Simulation summary

LiYRuH6 in F-43m by DD-r²SCANH with spin-orbit coupling -> calculated VBM–CBM gap 4.55 eV
CaAlSiN3 in Cc by DD-r²SCANH -> calculated VBM–CBM gap 5.59 eV [measured: CaAlSiN3 (orthorhombic, Cmc21): band gap = 4.91 eV]
defect chalcopyrite HgAl2Te4 by G0W0 with spin-orbit coupling -> calculated VBM–CBM gap 2.05 eV
trigonal YOF by HSE -> calculated VBM–CBM gap 6.65 eV [measured: band gap = 7.2 eV (powder)]
LiBH4 in F-43m by r²SCAN+rVV10 -> calculated VBM–CBM gap 6.84 eV
MgNi2H3 in I4/mmm, #139 by r²SCAN -> calculated VBM–CBM gap 0.00 eV
LaRhP in I41md by r²SCAN -> calculated VBM–CBM gap 0.00 eV [measured: band gap = 0 eV (a metal, no gap)]
Zn3Al2Sb2Te3 in P1, #1 by HSE -> calculated VBM–CBM gap 2.10 eV
TiNb2B4C in R-3m, #166 by r²SCAN -> calculated VBM–CBM gap 0.00 eV
TlCl in Pm-3m, #221 by evGW0 -> calculated VBM–CBM gap 3.66 eV [measured: band gap = 3.2 eV (single crystal, luminescence excitation spectra)]
SnS in P63/mmc by r²SCAN -> calculated VBM–CBM gap 0.00 eV [measured: SnS (orthorhombic, Pnma): band gap = 1.1 eV (approximate)]
AgCdVO4 in Cmcm by HSE -> calculated VBM–CBM gap 3.32 eV
AuCl in P42/ncm, #138 by HSE -> calculated VBM–CBM gap 2.92 eV
ThAuSn in P-6m2, #187 by r²SCAN -> calculated VBM–CBM gap 0.00 eV
Cd2ZnTeO6 in P21/c, #14 by DD-r²SCANH with spin-orbit coupling -> calculated VBM–CBM gap 3.77 eV
PtGeS in P213 by HSE -> calculated VBM–CBM gap 1.53 eV
Nb2B2O7(C2O4) in Cm by r²SCAN+rVV10 -> calculated VBM–CBM gap 3.74 eV
PbPtO3 in Fd-3m, #227 by HSE -> calculated VBM–CBM gap 0.00 eV
Na2HgS2 in Pnnm by HSE -> calculated VBM–CBM gap 2.84 eV
TiO(SO4) in Pnma, #62 by HSE -> calculated VBM–CBM gap 3.71 eV
ThAlSiC2 in P3m1, #156 by vdW-DF-cx -> calculated VBM–CBM gap 0.00 eV
NaTaKr2F6 in Fm-3m, #225 by DD-r²SCANH with spin-orbit coupling -> calculated VBM–CBM gap 9.87 eV
TlScO2 in R-3m by HSE -> calculated VBM–CBM gap 1.45 eV
SrS4O13 in C2/c by HSE -> calculated VBM–CBM gap 6.99 eV
RbCaIrH6 in P3m1, #156 by evGW0 -> calculated VBM–CBM gap 5.56 eV
Ge2O3 in R-3, #148 by HSE -> calculated VBM–CBM gap 4.04 eV
Zn2PoO3Cl2 in P21/m, #11 by HSE -> calculated VBM–CBM gap 4.18 eV
pyrargyrite Ag3SbS3 in R3c by r²SCAN+rVV10 -> calculated VBM–CBM gap 0.93 eV [measured: optical gap = 1.93 eV (pyrargyrite, single crystal, 300 K, synthetic crystal, absorption edge)]
Li4P2O7 in P-1, #2 by r²SCAN -> calculated VBM–CBM gap 6.49 eV
Ca2As in I4/mmm, #139 by r²SCAN -> calculated VBM–CBM gap 0.00 eV
TlBa2TaO6 in R-3 by r²SCAN -> calculated VBM–CBM gap 2.84 eV
TiNF in P4/nmm by r²SCAN+rVV10 -> calculated VBM–CBM gap 0.00 eV